Computed values

TaPd3 [No. 194] | HSE06 hybrid DFT | electronic density of states near the Fermi level (within about 0.2 eV): 0.392 states/eV per atom
dinickel boride [No. 189] | GGA-PBEsol | volume: 8.6 Å³/atom; vs experiment: Ni2B (I4/mcm): volume = 8.82 Å³/atom (diffraction)
CoRh [No. 38], fixed FeCo cell | r2SCAN meta-GGA (remark: doubtful: it relaxed to a cell whose proportions differ from the given one's by over 8%) | minimum optical phonon frequency ω_min at the Γ point (imaginary modes negative): 152.9 cm-1
Cu2In2Sb [No. 164] | r2SCAN+rVV10 | enthalpy of formation: 0.10 eV atom⁻¹
Hf4GeC2P [No. 187] | PET-OMAD-S (machine-learned potential) | volume: 15.2 Å³/atom
Zn2SnSiAs4 [No. 121] | PET-OMAD-S (machine-learned potential) | minimum optical phonon frequency ω_min at the Γ point (imaginary modes negative): 66.19 cm-1
ordered HgSe0.375Te0.625 [No. 156] | PET-OMAD-S (machine-learned potential) | enthalpy of formation: -0.15 eV atom⁻¹
LiCo2P2 [No. 139], fixed MgCo2P2 cell | SevenNet-l3i5 (machine-learned potential) (remark: without LO-TO splitting) | highest optical phonon frequency at Γ: 446 cm-1
TaVGe2Si2 [No. 12] | r2SCAN meta-GGA | enthalpy of formation: -0.20 eV atom⁻¹
Na2La2SSe3 [P3m1] | GGA-PBEsol | orientationally averaged effective hole mass (harmonic average): 0.796 m0 | arithmetic mean of the Voigt and Reuss shear moduli: 15.53 GPa | aggregate Young's modulus Y (VRH): 40.93 GPa | elastic stiffness constant C11: 78.31 GPa | elastic stiffness constant C12: 24.95 GPa
ZrMo2Se8 [No. 164] | DFT-LDA | volume: 26.1 Å³/atom
Cd2Zn4SOTe4 [C2] | GGA-PBEsol | volume: 24.8 Å³/atom